DFT results

ZrTa2MoSi2 (Cm, No. 8) / DFT-PBEsol / volume per atom: 16.0 Å³/atom
RuCo2Ag (P3m1) / PET-OMat-S (machine-learned potential) / volume per atom: 13.4 Å³/atom
ordered Cd0.25Hg0.5Zn0.25S (Cm, No. 8), uniaxially strained by -0.5% along [100] / PET-OMat-S (machine-learned potential) / volume per atom: 24.9 Å³/atom
Ni2CuSn (I4/mmm, No. 139), ε_biax = +2% in the (001) plane / DFT (r2SCAN) / volume per atom: 13.0 Å³/atom; vs expt.: unstrained Ni2CuSn (Fm-3m): volume 13.05 Å³/atom (diffraction)
HgSbP (Cm, No. 8), uniaxially strained by +1.6% along [010] / rVV10 / volume per atom: 29.2 Å³/atom
HfSSe (P3m1, No. 156), under an applied pressure of 6 GPa / HSE06+D3(BJ) / volume per atom: 20.0 Å³/atom
Au2As (Fm-3m, No. 225) / DFT-PBEsol / volume per atom: 19.7 Å³/atom
Co4AlSi3 (Im-3m, No. 229) / DFT-PBEsol / volume per atom: 10.6 Å³/atom
Ir5RhSi4 (C2/m, No. 12), ε_biax = +3.6% in the (001) plane / DFT-PBEsol / volume per atom: 14.7 Å³/atom
MgVGe (P4/nmm, No. 129), under an applied pressure of 2 GPa / DFT-PBEsol / volume per atom: 16.1 Å³/atom
ordered Cs0.5K0.5LiTe (P4mm, No. 99) / WC / volume per atom: 32.4 Å³/atom
K3H2F (P-3m1, No. 164) / r2SCAN+D3(BJ)+SOC / volume per atom: 20.5 Å³/atom